fluorite-type CoSi2 (Fm-3m)
functional: GFN1-xTB (tight binding)
remark: without LO-TO splitting
highest zone-center phonon frequency: 337 cm-1

zinc-blende AlAs, (001) biaxial strain, ε = -0.5%
functional: GFN1-xTB (tight binding)
remark: without LO-TO splitting
highest zone-center phonon frequency: 341 cm-1
observed: unstrained AlAs (zinc blende, F-43m): highest zone-centre phonon 363 cm⁻¹ (Raman)

Mo2SSeTe2 (Cm), shear strain of +6.75% between the [100] and [010] directions
functional: LDA
mean electron effective mass: 0.77 m_e

TiCo3 (I4/mmm)
functional: PBEsol
remark: doubtful: it includes the strain energy of another functional's geometry
formation energy: -0.2 eV/atom

ZrO2 (Pbcn), at the lattice parameters of TiO2
functional: PBEsol
remark: doubtful
hole mass (harmonic mean over directions): 1.003 m_e

Sr2CuO2I2 (I4/mmm), uniaxially strained by -2.4% along [110]
functional: PBE+D3(BJ)
lattice constant a: 3.996 Å
lattice constant c: 19.77 Å
density: 5.520 g/cm³
mean distance to the nearest neighbour: 2.540 Å
shortest distance from I to its first shell of neighbours: 3.288 Å
longest distance from I to its first shell of neighbours: 3.422 Å
observed: unstrained Sr2CuO2I2 (I4/mmm): a = 4.03 Å (powder)

FePd2Pt (Pmmm), +1.6% uniaxial strain along [010]
functional: PBEsol
density of states within about 0.2 eV of the Fermi level: 0.973 states/eV per atom
mean Fermi velocity: 3.209 10⁵ m/s
spin polarisation near the Fermi level: -32.01 %
largest spin moment on one atom: 3.110 μB
energy relative to the unstrained cell: 1.555 meV/atom
uniaxial stress, positive in tension: 2.275 GPa

Li4NiHg2Sn (R3m)
functional: r²SCAN
formation energy: -0.3 eV/atom

Cs4SnS4 (P-43m)
functional: r²SCAN
remark: doubtful: it includes the strain energy of another functional's geometry
formation energy: -1.2 eV/atom

Rb2ScAgCl6 (P4/mmm), uniaxially strained by +1% along [110]
functional: PBEsol
mean transverse strain: -0.216 %

CuGaSi2O6 (C2/c)
functional: PBEsol
mean electron effective mass: 0.63 m_e

MgO (Fm-3m)
functional: HSE06
calculated band gap: 6.5 eV
observed: band gap 7.83 eV (rock salt)

MoSi2 (Fm-3m)
functional: CHGNet 0.3.0 (machine-learned potential)
volume: 18 Å³/atom
observed: MoSi2 (I4/mmm): volume 13.42 Å³/atom (diffraction)

CoPdSi4 (R-3m), uniaxially strained by -2% along [0001]
functional: rSCAN
calculated band gap: 0.0 eV

Ga2NP (P3m1), +2.4% axial strain along [0001] at fixed cross-section
functional: PBEsol
density of states within about 0.2 eV of the Fermi level: 0.097 states/eV per atom
energy relative to the unstrained cell: 6.607 meV/atom
uniaxial stress, positive in tension: 5.599 GPa

MoWP2Br2 (P-6m2)
functional: PBE+D3(BJ)
density: 7.732 g/cm³
mean distance to the nearest neighbour: 2.538 Å
lattice constant a: 3.194 Å
lattice constant c: 12.19 Å
mean distance from the W site to its 6 nearest neighbours: 2.447 Å